DFT results

hexagonal HfMn<sub>6</sub>Ga<sub>2</sub>Ge<sub>4</sub> (P6/mmm) by DFT-PBE → V/N 14.2 Å³/atom
rhombohedral NaMg<sub>4</sub>N<sub>3</sub> (R-3m) by r2SCANh → V/N 12.9 Å³/atom
orthorhombic HgBF<sub>4</sub> (Pmm2) by DFT (r2SCAN) → V/N 15.2 Å³/atom
monoclinic Ba<sub>2</sub>CeTaO<sub>6</sub> (C2/m) by DFT (r2SCAN) → V/N 16.0 Å³/atom
cubic Yb<sub>2</sub>ScTaO<sub>6</sub> (Fm-3m) by DFT (r2SCAN) → V/N 12.8 Å³/atom
hexagonal Ti<sub>2</sub>Nb<sub>3</sub>Ga<sub>3</sub> (P6<sub>3</sub>/mcm) by DFT (r2SCAN) → V/N 16.5 Å³/atom
rhombohedral cesium tin chloride (R-3) by DFT-PBE → V/N 43.4 Å³/atom [expt.: CsSnCl3 (Pm-3m): volume 33.35 Å³/atom (diffraction)]
monoclinic palladium diphosphide (C2/c) by DFT (r2SCAN) → V/N 17.0 Å³/atom
tetragonal CaMn<sub>2</sub>Al<sub>2</sub> (I4/mmm) by DFT (r2SCAN) → V/N 20.1 Å³/atom
tetragonal LiSrNbS<sub>4</sub> (I-4) by DFT-PBE → V/N 25.4 Å³/atom
double perovskite barium lutetium tantalate by DFT (r2SCAN) → V/N 14.8 Å³/atom
orthorhombic Na<sub>3</sub>HfF<sub>7</sub> (Fmm2) by hybrid DFT (HSE06) → V/N 13.9 Å³/atom
triclinic Cs<sub>3</sub>NiCoO<sub>5</sub> (P1) by r2SCAN+U → V/N 23.0 Å³/atom
rhombohedral HfTaN<sub>2</sub> (R-3m) by DFT (r2SCAN) → V/N 11.1 Å³/atom
orthorhombic cobalt tellurite (Pnma) by r2SCAN+U → V/N 12.2 Å³/atom
triclinic Cs<sub>2</sub>Sn<sub>3</sub>Se<sub>7</sub> (P1) by r2SCAN+rVV10 → V/N 33.8 Å³/atom
RhBi3 (Pnma) by DFT (r2SCAN) → V/N 27.8 Å³/atom
monoclinic NaCu<sub>2</sub>VSe<sub>4</sub> (Cc) by r2SCAN+rVV10 → V/N 23.6 Å³/atom
rhombohedral TlFeCl<sub>4</sub> (R3) by r2SCAN+U+rVV10 → V/N 25.0 Å³/atom
monoclinic AgICl<sub>4</sub> (C2/c) by DFT-PBE → V/N 34.4 Å³/atom
orthorhombic TiV<sub>2</sub>O<sub>4</sub> (Imma) by r2SCAN+U → V/N 11.1 Å³/atom
monoclinic NaTlF<sub>2</sub> (C2/c) by r2SCAN+rVV10 → V/N 17.1 Å³/atom
tetragonal Hf<sub>4</sub>H<sub>7</sub> (P-42m), spin polarization neglected by DFT (r2SCAN) → V/N 9.3 Å³/atom
La3Te4 (C2/m) by DFT (r2SCAN) → V/N 39.3 Å³/atom [expt.: La3Te4 (I-43d): volume 31.79 Å³/atom (diffraction)]